Within DFT-r2SCAN, tetragonal Sc2Pt8P (space group P4/mmm) is found to have an atomic volume of 15.7 Å³ per atom.
tetragonal Fe5Co2Ni (space group P4/mmm) was studied in DFT-r2SCAN (remark: doubtful: it includes the strain energy of another functional's geometry), where its ΔE_f equals -0.12 eV atom⁻¹.
Within DFT-r2SCAN, cubic Sr3GeS (space group Pm-3m) is found to have a ΔE_f of -1.06 eV atom⁻¹.
Within PBEsol+SOC, orthorhombic HfTiNi4Si4 (space group Cmmm) is found to have an electronic density of states near the Fermi level (within about 0.2 eV) of 0.706 states/eV per atom.
rhombohedral Mg2InSbO6 (space group R3) (under uniaxial strain of +2% in the [0001] direction) was studied in PET-OMAD-S (machine-learned potential), where its atomic volume equals 11.4 Å³ per atom.
Within DFT-HSE06, LaCuSTe (space group R-3m) (on the lattice of YCuSTe) is found to have a computed smallest valence-to-conduction band gap at the same k-point of 1.953 eV.
Within AM05, Fe6AlSn (space group P4/mmm) (remark: doubtful: it includes the strain energy of another functional's geometry) is found to have a ΔE_f of -0.05 eV atom⁻¹.
Within DFT (LDA), α-cristobalite SiO2 (remark: doubtful: it includes the strain energy of another functional's geometry) is found to have a ΔE_f of -3.16 eV atom⁻¹. When SiO2 (P41212) is measured, the formation enthalpy is -909.5 kJ/mol (α-cristobalite, 298 K).
Within DFT-r2SCAN, cubic CrRh3 (space group Pm-3m) ((001) biaxial strain, ε = -2%) is found to have an electronic density of states near the Fermi level (within about 0.2 eV) of 0.985 states/eV per atom, a ⟨v_F⟩ of 5.084 10⁵ m/s, a spin polarization P close to the Fermi level of 22.51 % and a maximum local spin moment of 2.606 μ_B.
PuGe3 (space group P4/mmm) was studied in DFT-PBEsol, where its electronic density of states near the Fermi level (within about 0.4 eV) equals 1.191 states/eV per atom and its maximum local spin moment equals 4.556 μ_B.
Within HSE12, tetragonal SbPS (space group P4/nmm) is found to have a computed band gap of 0.00 eV.
Within MACE-MPA-0 (machine-learned potential), CaAl2ZrO6 (space group P4/mmm) (remark: without LO-TO splitting) is found to have a highest Γ-point phonon frequency of 818 cm⁻¹.
Within LDA+U, tetragonal GdRu2Si2 (space group I4/mmm) is found to have an electronic density of states near the Fermi level (within about 0.2 eV) of 0.494 states/eV per atom, a spin polarization P close to the Fermi level of -6.65 % and a maximum local spin moment of 7.083 μ_B. Measurements on GdRu2Si2 (I4/mmm) find an ordered moment of 6.98 μB (tetragonal ThCr2Si2-type, for Gd, 5 K, neutron powder diffraction).
Within r2SCAN+SOC, VRh (space group P4/mmm) (+2% uniaxial strain along [100], other dimensions held) is found to have an electronic density of states near the Fermi level (within about 0.2 eV) of 1.079 states/eV per atom, a ⟨v_F⟩ of 4.361 10⁵ m/s, an E_strain of 6.808 meV per atom and a stress along the uniaxial loading direction (positive for tension) of 7.925 GPa.
Within DFT-r2SCAN, tetragonal MgB2Te4 (space group I4/m) is found to have a ΔE_f of -0.01 eV atom⁻¹.
Within DFT-HSE06, CuAg5As2S8 (space group C2) (at 0.5 GPa) is found to have a computed smallest valence-to-conduction band gap at the same k-point of 1.636 eV.
Within rev-vdW-DF2, trigonal Sn2PtTe6 (space group P-3m1) is found to have an elastic tensor component C33 of 62.77 GPa, an elastic tensor component C44 of 10.25 GPa and a polycrystalline Poisson's ratio ν (Hill average) of 0.373.
Within EAM (force field), Ti3MoCo4 (space group R-3m) is found to have an elastic tensor component C44 of 36.21 GPa, a polycrystalline Poisson's ratio ν (Hill average) of 0.366, an aggregate compressional wave velocity V_P of 5.222 km s⁻¹, a polycrystalline shear wave velocity of 2.401 km s⁻¹ and a Debye temperature from elastic constants of 333.9 K.
Mn3Fe4Co (space group P2/m) (at 15 GPa) was studied in MEAM (force field), where its atomic volume equals 11.0 Å³ per atom.
Within DFT-PBEsol, hexagonal V2GaSi (space group P63/mmc) is found to have an atomic volume of 14.8 Å³ per atom.
Within DFT-PBEsol, trigonal Sr2CdZnO2Te2 (space group P3m1) is found to have an elastic tensor component C13 of 29.64 GPa, an elastic tensor component C33 of 68.15 GPa, an elastic tensor component C44 of 22.15 GPa, a polycrystalline Poisson's ratio ν (Hill average) of 0.296, an aggregate compressional wave velocity V_P of 3.814 km s⁻¹ and a polycrystalline shear wave velocity of 2.053 km s⁻¹.
pyrochlore In2Ge2O7 ((111) biaxial strain, ε = +1.5%) was studied in DFT-r2SCAN, where its computed band gap equals 1.89 eV. In experiments on unstrained In2Ge2O7 (C2/m), the band gap is 4.43 eV.
Within DFT-r2SCAN, MnPd11 (space group Immm) (remark: not the ground state) is found to have an electronic density of states near the Fermi level (within about 0.4 eV) of 1.117 states/eV per atom, a spin polarization P close to the Fermi level of -20.09 % and a maximum local spin moment of 4.218 μ_B.
Within PBEsol+DMFT, orthorhombic Mg2NiO4 (space group Cmmm) is found to have a computed band gap of 1.48 eV.
IrNiCu2 (space group C2/m) (-1% biaxial strain in the (100) plane) was studied in DFT-HSE06, where its computed band gap equals 0.00 eV.
Pb4GaTaO8 (space group Cmmm) was studied in mBJ, where its conduction-band effective mass equals 0.43 mₑ.
monoclinic NbWAl6 (space group C2/m) was studied in vdW-DF-C09, where its computed band gap equals 0.00 eV.
Within DFT-r2SCAN, AuGaClBr3 (space group P1) is found to have a Debye temperature from elastic constants of 75.96 K.
Within DFT-PBEsol, monoclinic PdHgCu3 (space group C2/c) is found to have an electronic density of states near the Fermi level (within about 0.2 eV) of 0.301 states/eV per atom.
monoclinic VMo2NbO8 (space group P2/m) ((100) biaxial strain, ε = +1%) was studied in PET-MAD-S 1.6 (machine-learned potential), where its atomic volume equals 10.9 Å³ per atom.
Within DFT-PBEsol, Hf2GeSiO8 (space group I-4) (+1.5% biaxial strain in the (001) plane, other dimensions held) is found to have a computed band gap of 4.31 eV.
Within BEEF-vdW, orthorhombic Mg4GaPb (space group Imma) (remark: doubtful: it includes the strain energy of another functional's geometry) is found to have a relative energy E_rel (reference: P4/mmm ordering) of -0.641 meV per atom.